Within GGA-PBEsol, a (11-20) film of ScAlN2 (about 9 Å thick ({110} on the underlying cubic axes)) is found to have an ionization energy of 3.83 eV.
Within GGA-PBEsol, an atomically thin sheet of triclinic NbSe$_{2}$Br$_{2}$ (space group P-1) (1-layer) is found to have an ionization energy of 5.25 eV.
Within GGA-PBEsol, a film, in (110) orientation, of HfSnS$_{4}$ (~8 Å slab cut parallel to {100} of the cubic parent structure, with O occupying the outermost S sites) is found to have an ionization energy of 5.91 eV.
The (010) surface of LaAsTe (space group Pnma) (4.1 Å film) was studied in PBEsol+D3, where its ionization energy equals 4.98 eV.
Within HSE, Si substituting for C in a sheet of C (1 in 32) (remark: doubtful) is found to have an ionization energy of 4.52 eV.
An atomically thin sheet of monoclinic ordered BiSbS$_{0.5}$Te$_{0.5}$Se$_{2}$ (space group Pm) (1-layer) was studied in HSE06@PBE (remark: doubtful), where its ionization energy equals 5.90 eV.
Within GGA-PBE, orthorhombic HfO$_{2}$(100) surface (space group Pca2$_{1}$) (10.5 Å slab) is found to have an ionization energy of 7.02 eV.
Within HSE06@PBE, orthorhombic SiO$_{2}$(100) surface (space group Pna2$_{1}$) (5.1 Å slab) is found to have an ionization energy of 9.77 eV. As measured, SiO2 (amorphous) has an ionisation energy of 9.4 eV.
orthorhombic Si$_{2}$CGe(100) surface (space group Pmn2$_{1}$) (3.4 Å slab) was studied in WC, where its ionization energy equals 4.85 eV.
The (10-10) surface of wurtzite ZnTe (space group P63mc) (7.4 Å film) was studied in PBE+D3(BJ), where its ionization energy equals 5.12 eV. In the lab, ZnTe (cubic) shows an ionisation energy of 5.76 eV (298 K, photoelectric threshold).
An atomically thin sheet of brucite (MgH$_{2}$O$_{2}$) (3 ML) was studied in PBE+rVV10L, where its ionization energy equals 4.45 eV.
Within r2SCAN+D3(BJ), an atomically thin sheet of 24H-CdI$_{2}$ (3 ML) is found to have an ionization energy of 6.60 eV.
Within PBE+D3, trigonal ordered ZnSe$_{0.5}$Te$_{0.5}$(11-20) surface (space group P3m1) (8.3 Å slab) is found to have an ionization energy of 5.50 eV.
An atomically thin sheet of rhombohedral GeBi$_{2}$Te$_{4}$ (space group R-3m) (1-layer) was studied in rev-vdW-DF2, where its ionization energy equals 5.37 eV.
Within GGA-PBEsol, cubic SnS$_{2}$(001) surface (space group Fd-3m) (10.4 Å slab) is found to have an ionization energy of 5.98 eV. Experimentally, SnS2 (2H polytype, hexagonal layered, P-3m1) has an ionisation energy of 6.44 eV (single crystal, (001) face, 300 K, XPS valence band and secondary electron cut-off).
zinc-blende CuCl(110) surface (space group F-43m) (7.5 Å slab) was studied in r²SCAN, where its ionization energy equals 5.41 eV.
A sheet of InGaSe2 (space group P-3m1) (3 layers) was studied in LDA (remark: doubtful), where its ionization energy equals 5.61 eV.
orthorhombic MgPbS$_{2}$(010) surface (space group Pmmn) (11.4 Å slab) was studied in GGA-PBEsol, where its ionization energy equals 4.54 eV.
The (110) facet of roquesite (CuInS$_{2}$) (7.8 Å slab) was studied in SCAN, where its ionization energy equals 5.24 eV. When CuInS2 (I-42d) is measured, the ionisation energy is 5.05 eV.
orthorhombic Sr$_{3}$As$_{4}$(010) surface (space group Fdd2) (8.9 Å slab) was studied in WC, where its ionization energy equals 3.27 eV.
The (100) surface of CuBiOTe (space group P4/nmm) (8.0 Å film) was studied in GGA-PBE, where its ionization energy equals 3.85 eV.
rhombohedral Al$_{2}$NP(11-20) surface (space group R3m) (10.3 Å slab) was studied in HSE06+D3(BJ), where its ionization energy equals 5.33 eV.
An atomically thin sheet of VCrBr$_{5}$Cl was studied in GGA-PBEsol (remark: doubtful), where its ionization energy equals 5.53 eV.
Within HSE06@PBE, beta-Si$_{3}$N$_{4}$(0001) surface (5.9 Å slab) is found to have an ionization energy of 7.05 eV.
Within HSE06@PBE, the (001) surface of ZnS2 (space group Pa-3) (6.0 Å film) is found to have an ionization energy of 5.86 eV.
Within GGA-PBE, orthorhombic CdHgZnTe$_{3}$(010) surface (space group Imm2) (6.9 Å slab) is found to have an ionization energy of 5.11 eV.
Within r2SCAN+rVV10, an atomically thin sheet of Janus SnSSe (2 ML) (remark: doubtful) is found to have an ionization energy of 6.20 eV.
A film, in (11-20) orientation, of ordered Ga$_{0.5}$Al$_{0.5}$N (approximately 8 Å thick) was studied in RPBE, where its ionization energy equals 5.58 eV.
Within PBE+D3(BJ), an atomically thin sheet of Sb2SSeTe (space group R3m, No. 160) (2 layers) (remark: doubtful) is found to have an ionization energy of 4.95 eV.
trigonal SnGe$_{2}$(11-20) surface (space group P3m1) (film thickness: 8.5 Å, termination: H) was studied in r²SCAN, where its ionization energy equals 4.61 eV.
Within GGA-PBE, the (0001) surface of SnGe (space group R-3m) (21.2 Å film, hydrogen-capped) is found to have an ionization energy of 4.33 eV.
The (11-20) surface of Al2PAs (space group P3m1) (11.9 Å film) was studied in GGA-PBEsol, where its ionization energy equals 5.50 eV.